Sn3InAs [Pmn21], pH: 7 | a Pourbaix diagram (r²SCAN+rVV10, with tabulated energies of ions and oxides) | driving force to decompose in water at pH 7 and 1.23 V: 5.00 eV per atom | share of its atoms other than O and H that dissolve or leave as gas at pH 7 and 1.23 V: 0.00 % | volume of the solids with oxygen that it turns into at pH 7 and 1.23 V, over its own: 1.5
SrLiO [P4/nmm], pH: 7 | a Pourbaix diagram (r²SCAN, with tabulated energies of ions and oxides) | driving force to decompose in water at pH 7 and 1.23 V: 2.09 eV per atom | share of its atoms other than O and H that dissolve or leave as gas at pH 7 and 1.23 V: 100 % | volume of the solids with oxygen that it turns into at pH 7 and 1.23 V, over its own: 0.0
La2Sc3O7 [C2/m], pH: 7 | a Pourbaix diagram (r²SCAN, with tabulated energies of ions and oxides) | driving force to decompose in water at pH 7 and 1.23 V: 0.44 eV per atom | share of its atoms other than O and H that dissolve or leave as gas at pH 7 and 1.23 V: 40 % | volume of the solids with oxygen that it turns into at pH 7 and 1.23 V, over its own: 0.6
Sn2Cu2Li3Na [P-4m2], pH: 7 | a Pourbaix diagram (r²SCAN, with tabulated energies of ions and oxides) | driving force to decompose in water at pH 7 and 1.23 V: 3.50 eV per atom | share of its atoms other than O and H that dissolve or leave as gas at pH 7 and 1.23 V: 50 % | volume of the solids with oxygen that it turns into at pH 7 and 1.23 V, over its own: 0.9
HfTaSi [Fmmm], pH: 7 | a Pourbaix diagram (r²SCAN, with tabulated energies of ions and oxides) | driving force to decompose in water at pH 7 and 1.23 V: 9.40 eV per atom | share of its atoms other than O and H that dissolve or leave as gas at pH 7 and 1.23 V: 0.00 % | volume of the solids with oxygen that it turns into at pH 7 and 1.23 V, over its own: 2.1
MoO2Cl2 [Cmc21], pH: 7 | a Pourbaix diagram (r²SCAN, with tabulated energies of ions and oxides) | driving force to decompose in water at pH 7 and 1.23 V: 0.55 eV per atom | share of its atoms other than O and H that dissolve or leave as gas at pH 7 and 1.23 V: 100 % | volume of the solids with oxygen that it turns into at pH 7 and 1.23 V, over its own: 0.0
Zn3Cu2Li19Si8 [P-4], pH: 7 | a Pourbaix diagram (r²SCAN, with tabulated energies of ions and oxides) | driving force to decompose in water at pH 7 and 1.23 V: 4.89 eV per atom | share of its atoms other than O and H that dissolve or leave as gas at pH 7 and 1.23 V: 94 % | volume of the solids with oxygen that it turns into at pH 7 and 1.23 V, over its own: 0.1
Re4W3Al4NaO27 [P21], pH: 7 | a Pourbaix diagram (r²SCAN, with tabulated energies of ions and oxides) | driving force to decompose in water at pH 7 and 1.23 V: 0.24 eV per atom | share of its atoms other than O and H that dissolve or leave as gas at pH 7 and 1.23 V: 67 % | volume of the solids with oxygen that it turns into at pH 7 and 1.23 V, over its own: 0.4